DFT results

Within PBE, orthorhombic HfO$_8$Ti$_2$Zr (space group Pmmm, orthorhombic) (+2% equibiaxial strain in (001)) is found to have an average volume per atom of 12.3 Å^3/atom.
Within MACE-MPA-0+D3(BJ) (machine-learned potential), orthorhombic CO$_6$Si$_2$ (space group C222, orthorhombic) is found to have an average volume per atom of 11.7 Å^3/atom.
Measurements on Se2Sn (P-3m1) find a volume of 25.64 Å³/atom (diffraction). Within MACE-MPA-0+D3(BJ) (machine-learned potential), 1T-Se$_2$Sn is found to have an average volume per atom of 25.8 Å^3/atom.
Hf2CSi (space group Pmmn) was studied in PBE, where its average volume per atom equals 15.8 Å^3/atom.
corundum-type O$_3$Rh$_2$ (+1% equibiaxial strain in (10$\bar{1}$0)) was studied in PBEsol, where its average volume per atom equals 10.7 Å^3/atom.
Within PET-OMat-S (machine-learned potential), ZrTa2C3 (space group Cmcm) is found to have an average volume per atom of 11.7 Å^3/atom.
In the lab, unstrained MgTe (P63mc) shows a volume of 32.42 Å³/atom (diffraction). wurtzite MgTe (-2.4% equibiaxial strain in (0001)) was studied in SevenNet-0+D3(BJ) (machine-learned potential), where its average volume per atom equals 32.2 Å^3/atom.
In experiments on BF4Na (Cmcm), the volume is 12.11 Å³/atom (diffraction). Within PBE, orthorhombic BF$_4$Na is found to have an average volume per atom of 12.6 Å^3/atom.
SiGe (space group P63/mmc) was studied in MACE-MPA-0 (machine-learned potential), where its average volume per atom equals 18.4 Å^3/atom.
monoclinic Ge$_2$TiZr (space group P2/m, monoclinic) was studied in optB86b-vdW, where its average volume per atom equals 17.7 Å^3/atom.
Within LAK, rhombohedral CoNi$_4$Si$_{10}$ (space group R$\bar{3}$m, rhombohedral) is found to have an average volume per atom of 13.1 Å^3/atom.
Cs2IBr (space group Fm-3m) was studied in WC, where its average volume per atom equals 41.7 Å^3/atom.